formula	symmetry	case	observed	theory	volume [Å³/atom]
monoclinic Si₂CGe	No. 6	-	-	GGA-PBE	15.2
monoclinic SnSi₁₁	No. 8	ε_[001] = -2.25%, uniaxial	-	GFN1-xTB (tight binding)	22.4
orthorhombic TiTaNbCo₉	No. 38	ε_[100] = -1%, uniaxial	-	SevenNet-0 (machine-learned potential)	11.9
monoclinic SbPO₅	No. 15	-	volume 12.35 Å³/atom (diffraction)	PET-OMAD-S (machine-learned potential)	12.6
orthorhombic In₂B₃As₅	No. 42	P = 0.5 GPa	-	rev-vdW-DF2	19.2
orthorhombic Pt₄AuCuSn₂	No. 38	-	-	PET-OMat-S (machine-learned potential)	16.8
B8 BeS	-	-	-	GGA-PBE	12.4
rhombohedral BaTiO3	R3m	at 6 GPa	BaTiO3 (R3m) at ambient pressure: volume 12.84 Å³/atom (diffraction)	GGA-PBE	12.8
BiSeBr	Pnma	-1.6% uniaxial strain along [100]	-	PET-OMat-S+D3(BJ) (machine-learned potential)	29.4
rhombohedral PbZnSSe	No. 160	-	-	rev-vdW-DF2	28.5
orthorhombic SiGe	No. 53	(001) plane strained biaxially by -3%	-	Tersoff (force field)	20.5
L1₁-ordered PtCu	-	(0001) plane strained biaxially by +1%	-	PET-MAD-S 1.6 (machine-learned potential)	13.8
FeCoNi	Imm2	-1% uniaxial strain along [010]	-	GGA-PBEsol	10.7
hexagonal B₂NAs	No. 187	-	-	LDA	12.8
orthorhombic SnO	No. 36	-	volume 19.88 Å³/atom (diffraction)	rev-vdW-DF2	18.0
monoclinic SnGeS₂	No. 8	-	-	MACE-MPA-0 (machine-learned potential)	23.2